| formula | space group | functional | remark | formation enthalpy [eV atom⁻¹] | expt. |
|---|---|---|---|---|---|
| ordered In0.5Al0.5Sb | P2/m | PET-MAD-S 1.6 (machine-learned potential) | - | 0.08 | - |
| CoNi8 | I4/mmm | vdW-DF2 | - | 0.00 | - |
| CuZnHgBO4 | I-4 | MACE-MPA-0 (machine-learned potential) | - | -1.28 | - |
| Zr2N | I4_1/amd | HSE06 | - | -1.35 | - |
| ordered Hf0.5Zr0.5Ge | P4/mmm | LDA | - | -0.75 | - |
| LiLaS2 | I4_1/amd | PET-OMat-S (machine-learned potential) | - | -1.84 | - |
| SnNb3C2Ge2 | Pmm2 | PBEsol | - | 0.42 | - |
| Li2CaI4 | C2/m | LDA | doubtful: it includes the strain energy of another functional's geometry | -1.67 | - |
| BaSrGeSe4 | Pm | r2SCAN | - | -1.54 | - |
| V3PtN | Pm-3m | PET-MAD-S 1.6 (machine-learned potential) | - | -0.90 | - |
| Na2In3BrCl4 | C2/m | r2SCAN | - | -1.35 | - |
| Ti6Zn2AlIn3 | I4mm | r2SCAN | - | -0.27 | - |
| Mg2Y2LuIn | P-3m1 | LDA | - | -0.27 | - |
| SrAlAuS3 | Cmcm | PBEsol | - | -1.05 | - |
| Mg2CdZnO4 | R-3m | r2SCAN | - | -2.18 | - |
| Cu3S2 | R32 | r2SCAN | - | -0.23 | - |
| HfV4W | F-43m | HSE06 | - | -0.04 | - |
| AgBS2 | I-42d | LDA | - | -0.41 | - |
| BaScZn4 | Pmmm | LDA | - | -0.18 | - |
| Cs4Au2HCl | P2/m | PBEsol | - | -0.60 | - |
| Cu2TiSTe2 | C2/m | PBEsol | - | -0.55 | - |
| ordered Rb0.5K1.5S | P-4m2 | PBEsol | - | -1.06 | - |
| BaPbTe2 | R-3m | PET-OMat-S (machine-learned potential) | - | -1.08 | - |
| BSe | Fmm2 | rev-vdW-DF2 | - | -0.14 | - |
| sodium bismuth tetrafluoride | P4/mmm | r2SCAN | - | -2.77 | - |
| TaNi2Sn | Fm-3m | HSE06 | - | -0.26 | - |
| Ni5As | Cmmm | PBEsol | - | -0.13 | - |
| Ir2ZnAl | P4/mmm | SevenNet-0 (machine-learned potential) | - | -0.57 | - |
| Cd2GaBiO6 | R3 | MACE-MPA-0 (machine-learned potential) | - | -1.30 | - |
| Hf3NbC4 | Pmmm | HSE06 | doubtful: it includes the strain energy of another functional's geometry | -1.02 | - |
| Lu2RhNi3 | R-3m | LDA | doubtful: it includes the strain energy of another functional's geometry | -0.59 | - |
| disodium diselenide | P6_3/mmc | LAK | - | -1.00 | formation enthalpy = -193.9 kJ/mol (reaction calorimetry in liquid ammonia) |